First-principles data

| compound | space group | experiment | theory | bulk modulus [GPa] |
|---|---|---|---|---|
| FeNiPt | No. 63 | - | DFT-r2SCAN | 217 |
| Li3MgZnAl7Sb4Te8 | No. 1 | - | r2SCAN+rVV10 | 40 |
| CsTa16C8P4Se8 | No. 187 | - | DFT-r2SCAN | 62 |
| OsIr2 | Immm | - | r2SCAN+rVV10 | 409 |
| AlSb3 | No. 186 | - | r2SCAN+rVV10 | 16 |
| As2Te3 | P21/c | As2Te3 (C2/m): bulk modulus = 24 GPa (powder, high-pressure X-ray diffraction) | r2SCAN+rVV10 | 20 |
| K2Pt2In | No. 71 | - | r2SCAN+rVV10 | 52 |
| La7GaN4 | No. 123 | - | DFT-r2SCAN | 82 |
| Ba2Sr2Be2(CN2)3N2 | No. 127 | - | DFT-r2SCAN | 81 |
| Zr2Cu2Zn15 | R-3m | - | DFT-r2SCAN | 116 |
| Sc3Cu2ZnN | Fd-3m | - | DFT-PBEsol | 124 |
| GdMg11FeSi11O36 | Pm | - | DFT-r2SCAN | 209 |
| K2Ba3Bi3 | No. 193 | - | r2SCAN+rVV10 | 23 |
| CaBe2Ge2-type HoIr2Si2 | - | - | DFT-r2SCAN | 198 |
| Zr6Nb2C7 | No. 212 | - | DFT-r2SCAN | 218 |
| Li3InTe3 | No. 36 | - | r2SCAN+rVV10 | 25 |